DFT results

crystal  space group  system  functional  remark  result  measured
Au2BiScO4  P-3m1  -  SevenNet-l3i5 (machine-learned potential)  -  V/N 16.4 A^3/atom  -
GaAl5P3As3  P3m1  -1% biaxial strain in the (0001) plane  DFT (r2SCAN)  -  static ε_r 10.1  -
LiNbO3-type MgSnO3  -  ε_[0001] = -2%, uniaxial  PBE0@PBE  -  calculated minimum vertical band gap 4.852 eV  -
rhombohedral NaBiO3  R3c  initial space group Cc  DFT (LDA)  -  V/N 13.0 A^3/atom  NaBiO3 (R-3): volume 14.31 Å³/atom (diffraction)
trigonal CoNiSi  P3m1  -  revTPSS  -  net magnetization 0.18 μB/atom  -
hexagonal TaWO4  P-6m2  -  rVV10  -  a-axis length 2.929 angstrom; unit cell dimension c 9.818 angstrom; density 9.762 g/cm³; avg. NN distance r_NN 2.082 angstrom; smallest first-neighbour distance of tungsten 2.085 angstrom; largest W–ligand distance in the first coordination shell 2.085 angstrom  -
CdZn3S2Te2  P-4m2  +1.6% biaxial strain in the (001) plane  PBE+D3  -  V/N 25.3 A^3/atom  -
cubic Ba2TiSnO6  Fm-3m  -  DFT (PBE)  doubtful  harmonic average of the effective mass of holes over crystal directions 1.113 m_e  -
monoclinic PbSi2N4  Pm  under 10 GPa  DFT (PBEsol)  -  conduction-band effective mass 0.33 m_e  -
monoclinic Co4Ag  C2  -  PET-OMat-S (machine-learned potential)  -  ΔH_f 0.25 eV atom⁻¹  -
monoclinic Ru2GeSi  P21  (001) in-plane biaxial strain of +0.5%  PET-OMat-S (machine-learned potential)  -  V/N 14.0 A^3/atom  -
triclinic V7SnO12  P1  -  PBE+U  -  net magnetization 0.05 μB/atom  -
NaSbSeTe  -  ultrathin sheet  rev-vdW-DF2  -  electron affinity 4.42 eV  -
SnSi7  Cm  +1.5% uniaxial strain along [100]  DFT (r2SCAN)  -  a-axis length 14.87 angstrom; cell length b 3.918 angstrom; unit cell dimension c 6.815 angstrom; density 2.991 g/cm³; avg. NN distance r_NN 2.388 angstrom; smallest first-neighbour distance of tin 2.513 angstrom  -
CaF2  Fm-3m  -  HSE06@PBE  -  calculated energy gap 9.50 eV  band gap 12.6 eV
Ca2SrIrO6  Fm-3m  -  DFT (PBEsol)  -  electronic DOS in a window of about ±0.2 eV centered on the Fermi energy 0.544 states/eV per atom; spin polarization near the Fermi level 8.63 %; highest spin magnetic moment among all atomic sites 0.866 Bohr magnetons  -
rhombohedral SnHgS2  R3m  lattice fixed to that of PbHgS2  rev-vdW-DF2  -  avg. NN distance r_NN 2.629 angstrom; average Sn-site bond length (3 nearest neighbors) 2.753 angstrom  -
tetragonal YGaN2  P-4m2  -  MACE-MPA-0+D3(BJ) (machine-learned potential)  -  polycrystalline shear modulus in the Voigt-Reuss-Hill approximation 26.23 GPa; aggregate Young's modulus Y (VRH) 73.19 GPa; elastic constant C11 193.9 GPa; elastic constant C12 85.27 GPa; elastic constant C13 109.0 GPa; elastic constant C33 110.8 GPa  -
orthorhombic NaLiAl2Se4  C2221  -  optB88-vdW  -  ΔH_f -1.16 eV atom⁻¹  -
YScCl6  R3  -  PBE+D3(BJ)  -  a-axis length 6.574 angstrom; unit cell dimension c 17.61 angstrom; density 2.619 g/cm³; avg. NN distance r_NN 2.511 angstrom  -
cubic Mg3ZnO4  Pm-3m  under 10 GPa  HSE06@PBE  -  calculated energy gap 4.59 eV  -
orthorhombic HfTi2VO8  Pmmm  -  revTPSS  -  highest spin magnetic moment among all atomic sites 0.985 Bohr magnetons  -
trigonal PbSiC2  P3m1  (0001) in-plane biaxial strain of -1%  DFT (PBE)  -  V/N 14.1 A^3/atom  -
trigonal NbMoSe3S  P3m1  (0001) in-plane biaxial strain of -1.5%  rev-vdW-DF2  -  V/N 20.4 A^3/atom  -
cubic LiCdBi  F-43m  -  vdW-DF-cx  -  V/N 26.4 A^3/atom  -
TiGe2O6  C222  at 5 GPa  GLLB-SC  -  calculated energy gap 7.22 eV  -
monoclinic Th2N2BrCl  P21/m  (001) in-plane biaxial strain of -3%  MACE-MPA-0 (machine-learned potential)  -  V/N 19.9 A^3/atom  -
trigonal ScGaAl2N4  P3m1  -  DFT (PBEsol)  -  harmonic average of the effective mass of holes over crystal directions 0.839 m_e  -
orthorhombic HfTiSi2  Amm2  lattice fixed to that of HfTiGe2  PBEsol+SOC  -  electronic DOS in a window of about ±0.2 eV centered on the Fermi energy 0.524 states/eV per atom; mean carrier speed at the Fermi energy 3.773 10⁵ m/s  -
orthorhombic CoPtB  Ima2  -  DFT (PBEsol)  -  density 14.20 g/cm³; avg. NN distance r_NN 2.077 angstrom; a-axis length 4.460 angstrom; cell length b 5.310 angstrom; unit cell dimension c 5.232 angstrom; average Pt-site bond length (15 nearest neighbors) 2.622 angstrom  -
tetragonal SnZnO2  P4mm  under 3 GPa  DFT (LDA)  -  V/N 14.4 A^3/atom  -
ZrTaTi2Si4  Pmmm  -  PET-OMAD-S (machine-learned potential)  -  ΔH_f -0.52 eV atom⁻¹  -